{"formula": "β-lead fluoride", "xc": "GGA-PBE", "ρ [g/cm³]": 7.567, "mean nearest-neighbour distance [Å]": 2.595, "a-axis lattice constant [Å]": 5.993, "⟨dNN⟩ (Pb site, 8-fold coordination) [Å]": 2.595, "measured": "density 7.77 g/cm³ (β, fluorite), a = 5.94 Å (β, fluorite)"}
{"formula": "Zn6SSe2Te3", "sg": "P3m1", "xc": "PET-OMat-S (machine-learned potential)", "remark": "without LO-TO splitting", "highest-frequency Γ mode without LO–TO splitting [1/cm]": 294}
{"formula": "Co8Nb3Ta", "sg": "P3m1", "case": "spin-unpolarized", "xc": "r²SCAN", "remark": "doubtful: it includes the strain energy of another functional's geometry", "total energy with respect to the ferromagnetically initialised solution [meV per Co atom]": 74.08}
{"formula": "MnAgRb2F6", "sg": "Fm-3m", "case": "uniaxial strain ε = +0.8% along [111]", "xc": "GGA-PBEsol", "net spin moment [Bohr magnetons per atom]": 0.40}
{"formula": "Sn2CuAu", "sg": "Pmma", "xc": "PET-OMat-S (machine-learned potential)", "lowest optical-branch frequency at the BZ center (negative for an imaginary mode) [1/cm]": 32.37}
{"formula": "Pb7S5Te2", "sg": "C2/m", "xc": "GGA-PBEsol", "lowest optical-branch frequency at the BZ center (negative for an imaginary mode) [1/cm]": 21.67}
{"formula": "CdZn2Sc2O6", "sg": "R3m", "xc": "MACE-MPA-0+D3(BJ) (machine-learned potential)", "compression modulus [GPa]": 132}
{"formula": "β-zirconium nitride chloride", "xc": "HSE", "calculated Eg^dir [eV]": 3.207, "measured": "smallest direct gap 3.4 eV (at an unstated temperature, by optical absorption)"}
{"formula": "cubic cesium lead bromide", "sg": "Pm-3m", "case": "uniaxial strain ε = -0.8% along [111]", "xc": "SevenNet-l3i5 (machine-learned potential)", "volume per atom [Å³ per atom]": 43.4, "measured": "unstrained CsPbBr3 (Pm-3m): volume 40.45 Å³/atom (diffraction)"}
{"formula": "K2ReI6 (potassium hexaiodorhenate)", "sg": "Fm-3m", "xc": "GGA-PBE", "calculated VBM–CBM gap [eV]": 0.88}
{"formula": "beta-tin monosulfide", "sg": "Cmcm", "case": "[001] axis strained by +2.4%, remaining dimensions unchanged", "xc": "HSE06@PBE", "calculated VBM–CBM gap [eV]": 0.94, "measured": "unstrained SnS (orthorhombic layered, Pnma): band gap 1.15 eV (80 K, optical absorption)"}
{"formula": "Hf2SiN4", "sg": "Imma", "xc": "PET-OMat-S (machine-learned potential)", "compression modulus [GPa]": 207}
{"formula": "GeSc2TiO6", "sg": "R3", "xc": "MACE-MPA-0 (machine-learned potential)", "compression modulus [GPa]": 139}
{"formula": "In2SeS", "sg": "P-6m2", "xc": "HSE06@PBE", "calculated Eg^dir [eV]": 1.164}
{"formula": "MoSeS (molybdenum sulfide selenide)", "sg": "C2/m", "case": "+1% equibiaxial strain in (100)", "xc": "r²SCAN+D3(BJ)", "remark": "doubtful", "conduction-band effective mass [m_0]": 0.66}
{"formula": "GaS", "case": "sheet", "xc": "HSE", "electron affinity χ [eV]": 3.54}